Formula	Symmetry	Theory	Result	experimental value
InPS4	I-4	r2SCAN0	computed band gap 4.61 eV	band gap = 3.44 eV
ScYLi2O4	P2/c, No. 13	DFT-HSE06	computed least direct gap 5.87 eV	-